Calculated properties

According to SevenNet-l3i5 (machine-learned potential), RbSr2BiO5 (Immm) (remark: without LO-TO splitting) has a top zone-centre optical mode of 551 1/cm.
According to MACE-MPA-0 (machine-learned potential), Na2InBiBr6 (R3) (remark: without LO-TO splitting) has a top zone-centre optical mode of 151 1/cm.
According to PET-MAD-S 1.6 (machine-learned potential), LuCuHgAs2 (P3m1) (remark: without LO-TO splitting) has a top zone-centre optical mode of 202 1/cm.
According to PET-OMAD-S+D3(BJ) (machine-learned potential), ZrTeS4 (P2/m) (remark: without LO-TO splitting) has a top zone-centre optical mode of 321 1/cm.
According to MACE-MPA-0 (machine-learned potential), KAsTe3 (Immm) (remark: doubtful: it relaxed to a cell whose proportions differ from the given one's by over 8%; without LO-TO splitting) has a top zone-centre optical mode of 172 1/cm.
According to rVV10, C2H6Cl5TaTe (Cmc21) (external pressure of 1 GPa) (remark: without LO-TO splitting) has a top zone-centre optical mode of 3107 1/cm.
According to MACE-MPA-0 (machine-learned potential), Ca2ScPd4Ge3 (P-4m2) (remark: without LO-TO splitting) has a top zone-centre optical mode of 206 1/cm.
At the SevenNet-l3i5 (machine-learned potential) level, WCoSi (F-43m) (remark: without LO-TO splitting) shows a top zone-centre optical mode of 390 1/cm.
At the MACE-MPA-0 (machine-learned potential) level, Mn2Ag (I4/mmm) (remark: not the ground state; without LO-TO splitting) shows a top zone-centre optical mode of 150 1/cm.
According to PET-OMAD-S+D3(BJ) (machine-learned potential), C5H5ClIP (P21/m) (remark: without LO-TO splitting) has a top zone-centre optical mode of 3095 1/cm.
At the PET-MAD-S 1.6 (machine-learned potential) level, TaNbIr10 (C2/m) (remark: without LO-TO splitting) shows a top zone-centre optical mode of 213 1/cm.
At the SevenNet-0 (machine-learned potential) level, Pd6AuCu2Sn3 (Pmmm) (-0.75% biaxial strain in the (010) plane) (remark: without LO-TO splitting) shows a top zone-centre optical mode of 164 1/cm.
According to MACE-MPA-0+D3(BJ) (machine-learned potential), C28H18N2O2 (P21/c) (at 6 GPa) (remark: without LO-TO splitting) has a top zone-centre optical mode of 3296 1/cm. In the lab, C28H18N2O2 (P21/c) at ambient pressure shows a highest zone-centre phonon of 3376 cm⁻¹ (powder, infrared absorption in KBr).
At the SevenNet-0 (machine-learned potential) level, CaInSeS (R3m) (remark: without LO-TO splitting) shows a top zone-centre optical mode of 209 1/cm.
At the PET-MAD-S 1.6 (machine-learned potential) level, RbKCdTe (F-43m) (remark: without LO-TO splitting) shows a top zone-centre optical mode of 100 1/cm.
According to PET-OMat-S (machine-learned potential), La4GeAsSe2 (P2/m) (remark: without LO-TO splitting) has a top zone-centre optical mode of 169 1/cm.